We ran WC on the potassium lead hafnium telluride K2PbHfTe4 (P2/m) and found that its theoretical electronic band gap is 0.37 eV.

In the lab, Zr3Au (Pm-3n) shows a band gap of 0 eV (a metal, no gap). When A15 Zr3Au is calculated with SCAN, the theoretical electronic band gap is 0.00 eV.

When CdZn3Hg2S5Se (Cm) is calculated with hybrid DFT (HSE06), the theoretical electronic band gap is 1.40 eV.

We ran hybrid DFT (HSE06) on Na2Ga2O2SSe (Pm) (-1% biaxial strain in the (001) plane) and found that its theoretical electronic band gap is 3.52 eV.

We ran v2-sregTM on Ca4GeTe5 (I4) and found that its theoretical electronic band gap is 1.81 eV.

We ran DFT (r2SCAN) on the lanthanum palladium manganese germanide LaPdMnGe2 (I-4m2) (at 10 GPa) and found that its theoretical electronic band gap is 0.00 eV.

When Ge6SiC (Pm) is calculated with hybrid DFT (HSE06), the theoretical electronic band gap is 0.00 eV.

When intermetallic Ti3Ga (Pm-3m) is calculated with r2SCAN-L, the theoretical electronic band gap is 0.00 eV.

When intermetallic BaSrGa4 (F-43m) is calculated with MS-PBEl, the theoretical electronic band gap is 0.00 eV.

When HfW (Fd-3m) is calculated with SCAN+rVV10, the theoretical electronic band gap is 0.00 eV.

When C2H2O4 (P2_1/c) (at 1 GPa) is calculated with DD-PBE0, the theoretical electronic band gap is 7.25 eV.

We ran DFT (LDA) on the lanthanum nickel silicide LaNi4Si (Cmmm) and found that its theoretical electronic band gap is 0.00 eV.